Formula; Space group; Case; Method; Calculated lowest direct bandgap [eV]; measured
delafossite silver indium oxide(11-20); -; 4.9 Å thick; optB88-vdW; 0.689; bulk AgInO2 (3-layer polytype, R-3m): smallest direct gap 3.0 eV (powder, diffuse reflectance)
sinoite (disilicon dinitride oxide); -; -; PBE+D3(BJ); 5.138; -
boron nitride; P-6m2, #187; 2D form, layer count 1; DFT (LDA); 4.513; BN (hexagonal (layered), P63/mmc): smallest direct gap 6.42 eV (film, 300 K, photocurrent excitation spectroscopy)
orthorhombic germanium selenide; -; 2D form, 2 monolayers; PBE0@PBE; 2.081; GeSe (Pnma): smallest direct gap 1.52 eV (nanostructure, 4 layers, diffuse reflectance)